* HfSn3O8 in Pmmm: PET-OMat-S (machine-learned potential) V/N 12.7 Å^3/atom
* Al2As4In3Sb in #44: r2SCAN+D3(BJ) V/N 27.0 Å^3/atom
* HSSc in #187: r2SCAN V/N 12.5 Å^3/atom
* GeMgO4Zn in #74: rigid-ion Morse (force field) V/N 10.4 Å^3/atom
* Al2B2GaN5 in #44: r2SCAN V/N 8.6 Å^3/atom
* CdHg5S4Te2 in P3m1, +2% uniaxial strain along [11-20]: r2SCAN V/N 29.0 Å^3/atom
* alpha-Sn, under biaxial strain of +0.5% in the (110) plane: HSE06 V/N 35.5 Å^3/atom [expt.: unstrained Sn (Fd-3m): volume 34.19 Å³/atom (diffraction)]
* B20 AlPd: EAM (force field) V/N 16.1 Å^3/atom
* AlSbSe3 in #160: optB86b-vdW V/N 24.1 Å^3/atom
* 4H-Cu: PBEsol V/N 11.3 Å^3/atom [expt.: Cu (Fm-3m): volume 11.81 Å³/atom (diffraction)]
* CuHg2GaTe3S in Cm, +2.4% biaxial strain in the (001) plane: PET-OMAD-S+D3(BJ) (machine-learned potential) V/N 27.4 Å^3/atom
* HgMgS2 in #156: HSE12 V/N 24.2 Å^3/atom